| compound | space group | system | expt. | method | remark | volume [Å³/atom] |
|---|---|---|---|---|---|---|
| RuAlCo | Pmm2 | - | - | DFT-PBEsol | not the ground state | 12.1 |
| HfMoO5 | Amm2 | at 2 GPa | - | SevenNet-0 (machine-learned potential) | - | 14.3 |
| TiPt2Al | P4/mmm | -2% biaxial strain in the (001) plane | - | DFT-PBEsol | - | 14.3 |
| Heusler TiCo2Sn | - | +3% (110) biaxial strain | unstrained TiCo2Sn (Fm-3m): volume 14.02 Å³/atom (diffraction) | DFT-PBEsol | - | 14.0 |
| MnTiF6 | Fm-3m | -1.5% biaxial strain in the (111) plane | - | PET-OMat-S (machine-learned potential) | - | 16.0 |
| K2PbCl4 | C2/m | +1.6% biaxial strain in the (001) plane | - | DFT-HSE06 | - | 33.0 |
| AgInSn | P4mm | at 4 GPa | - | DFT-PBEsol | - | 21.2 |
| TaNi3 | P21/m | - | TaNi3 (Pmmn): volume 12.34 Å³/atom (diffraction) | MACE-MPA-0 (machine-learned potential) | - | 12.4 |